DFT results

Y5Mn3Sb8 (space group R-3m) was studied in MACE-MPA-0 (machine-learned potential), where its K0 equals 45 GPa.
Y5NbZn6 (space group Immm) was studied in HSE06, where its theoretical electronic band gap equals 0.00 eV.
Within GFN1-xTB (tight binding), SiN2 (space group No. 205) ([001] axis strained by +2.4%, remaining dimensions unchanged) is found to have an average electron effective mass of 2.03 mₑ.
Within HSE06, cobalt nickel boride (CoNi7B4) (space group No. 35) is found to have a DOS near EF (about ±0.4 eV) of 0.243 states/eV per atom, a spin polarization near the Fermi level of -7.54 % and a largest atomic spin magnetic moment of 2.054 Bohr magnetons.
Within LDA, LaBi (space group P4/mmm) (at 4.5 GPa) is found to have a DOS near EF (about ±0.2 eV) of 0.485 states/eV per atom.
Ca3AsBrCl2 (space group No. 123) was studied in PET-MAD-S 1.6+D3(BJ) (machine-learned potential), where its elastic constant C44 equals 21.14 GPa, its Poisson's ratio νH in the Hill approximation equals 0.213, its longitudinal wave velocity of the polycrystalline aggregate equals 5.072 km/s, its transverse wave speed cT in a polycrystalline solid equals 3.062 km/s and its θD from elastic constants equals 334.1 K.
Within PET-OMat-S (machine-learned potential), magnesium gallium telluride (MgGa2Te4) (space group No. 39) is found to have a Hill-averaged shear modulus GH of 14.64 GPa, a polycrystalline Young's modulus (Hill) of 36.73 GPa, a maximum zone-centre phonon frequency ω_max of the modelled cell of 254.4 cm^-1, an energy relative to the I-42m ordering of -4.057 meV atom⁻¹, a Poisson's ratio νH in the Hill approximation of 0.254 and a longitudinal wave velocity of the polycrystalline aggregate of 3.046 km/s.
Within HSE06+D3, carbon ditelluride (CTe2) (space group No. 62) is found to have a theoretical electronic band gap of 1.60 eV.
Within BLYP+U, HoSb2O4Cl (space group No. 123) is found to have a total magnetic moment per atom of 0.50 μB per atom.
Mn4CoPtNi4 intermetallic (space group No. 83) (ε_biax = +2% in the (001) plane) was studied in PBEsol (remark: not the ground state), where its lattice parameter a equals 5.845 Å, its c-axis length equals 3.464 Å, its density ρ equals 9.941 g/cc, its ⟨dNN⟩ equals 2.462 Å, its min. Co–1NN distance equals 2.475 Å and its longest Co–neighbour distance in the first coordination sphere equals 2.508 Å.
monoclinic sodium antimony disulfide (initially P-1) was studied in PBEsol, where its average volume per atom equals 22.9 Å3/atom. Experimentally, NaSbS2 (P-1) has a volume of 23.95 Å³/atom (diffraction).
K2Na2PoSe (space group P4/nmm) was studied in DD-RSH-CAM, where its theoretical electronic band gap equals 2.63 eV.
Within r²SCAN, niobium vanadium oxide (NbVO5) (space group No. 129) (uniaxially strained by -1% along [001]) (remark: doubtful) is found to have an average electron effective mass of 0.98 mₑ.
Within r²SCAN, yttrium copper oxide (Y3CuO6) (space group No. 2) is found to have a formation energy of -3.08 eV/atom.
Within r²SCAN, AgAlGeO4 (space group I-4) (-1.2% biaxial strain in the (001) plane) is found to have an average electron effective mass of 0.57 mₑ.
Within MACE-MPA-0 (machine-learned potential), CoCu2Al4 (space group C2/m) (+2% biaxial strain in the (001) plane) is found to have an average volume per atom of 13.6 Å3/atom.